crystal & symmetry & case & functional & remark & result & experiment \\
\hline
K2TlAsCl6 & R3 & - & LDA & - & effective mass of electrons 0.59 m_0 & - \\
Fe$_3$Zn & Pm$\bar{3}$m, cubic & - & HSE06 & - & lowest ω$_{opt}$(Γ) (< 0 if imaginary) 171.0 cm⁻¹ & - \\
In$_4$N$_2$PBi & P3m1, trigonal & - & PET-OMat-S (machine-learned potential) & - & heat of formation 0.14 eV atom⁻¹ & - \\
Bi4Te4SeS & P2/m & - & TASK & - & calculated E$_g$ (direct) 1.046 eV & - \\
NaBiSn$_2$O$_6$ & R3, rhombohedral & - & HSE03+SOC & - & mean atomic volume 12.9 A^3/atom & - \\
Cs$_4$ZnSb$_2$ & R$\bar{3}$m, rhombohedral & - & r2SCAN & - & calculated E$_g$ (direct) 1.426 eV & - \\
Pd4Ag & R-3m & - & PBEsol & - & lowest ω$_{opt}$(Γ) (< 0 if imaginary) 51.75 cm⁻¹ & - \\
Ir$_3$Zn & P$\bar{6}$m2, hexagonal & - & MACE-MPA-0 (machine-learned potential) & - & single-crystal elastic constant C44 79.09 GPa; Poisson's ratio (Voigt–Reuss–Hill average) 0.333; longitudinal acoustic velocity (polycrystalline average) 4.870 km/s; transverse sound velocity v$_t$ of the polycrystalline aggregate 2.435 km/s; θ$_D$ from the mean sound velocity 334.4 K & - \\
Si$_2$CGe & P3m1, trigonal & - & PBEsol & - & basal-plane ρλ 15.21 10⁻¹⁶ Ω m²; ρ × λ parallel to the c axis 43.42 10⁻¹⁶ Ω m² & - \\
AtCl$_3$ & Cmc2$_1$, orthorhombic & strained +3.6% in shear between [100] and [001] & PET-MAD-S 1.6+D3(BJ) (machine-learned potential) & doubtful: it relaxed to a cell whose proportions differ from the given one's by over 8% & lowest ω$_{opt}$(Γ) (< 0 if imaginary) 36.14 cm⁻¹ & - \\
Rb2AuAgSe2 & C2/m & - & PBE0 & - & calculated E$_g$ (direct) 3.182 eV & - \\
AlBN$_2$ & P3m1, trigonal & (0001) plane strained biaxially by -0.5% & PBEsol & without LO-TO splitting & highest phonon wavenumber at q = 0 (without LO–TO splitting) 1021 cm⁻¹ & - \\
barium aluminum niobate & Fm$\bar{3}$m, cubic & ε_[111] = -1.2%, uniaxial & r2SCAN & without LO-TO splitting & highest phonon wavenumber at q = 0 (without LO–TO splitting) 769 cm⁻¹ & - \\
TiNbCo$_2$NiAl & C2/m, monoclinic & - & SevenNet-l3i5 (machine-learned potential) & - & mean atomic volume 13.1 A^3/atom & - \\
Rb2InBiBr6 & R3 & - & CAM-B3LYP & - & highest Γ-point phonon frequency of the simulation cell 153.7 cm⁻¹ & - \\
BaMg2SeS2 & Immm & +1.5% uniaxial strain along [001] & optB88-vdW & - & mean atomic volume 25.1 A^3/atom & - \\
SnSi$_5$ & I$\bar{4}$m2, tetragonal & ε_[001] = +1.5%, uniaxial & GFN1-xTB (tight binding) & - & mean atomic volume 23.5 A^3/atom & - \\
CsCl-type YIr & - & - & PBEsol & - & mean atomic volume 19.4 A^3/atom & volume 19.65 Å³/atom (diffraction) \\
La$_2$AlGe & Amm2, orthorhombic & - & r2SCAN & - & mean atomic volume 28.1 A^3/atom & - \\
MgNi2Zn3 & P6/mmm & on the lattice of MgPd2Zn3 & mBEEF & - & net magnetization 0.00 μ_B/atom & - \\
K$_2$BrI & R$\bar{3}$m, rhombohedral & - & r2SCAN & - & calculated bandgap energy 4.43 eV & - \\
platinum digermanide & Pnnm, orthorhombic & - & r2SCAN & - & lattice parameter a 5.763 Å; cell parameter along the b axis 6.218 Å; c lattice constant 2.970 Å; crystal density 10.62 g/cm³; ⟨d$_{NN}$⟩ 2.506 Å & a = 5.779, b = 6.197, c = 2.914 Å (diffraction, on the paper's own axes) \\
SrPt$_3$In$_2$ & P6/mmm, hexagonal & - & HISS & - & calculated bandgap energy 0.00 eV & - \\
Sr$_2$Ag$_2$AsPO$_8$ & Amm2, orthorhombic & - & r2SCAN & - & mean atomic volume 14.6 A^3/atom & - \\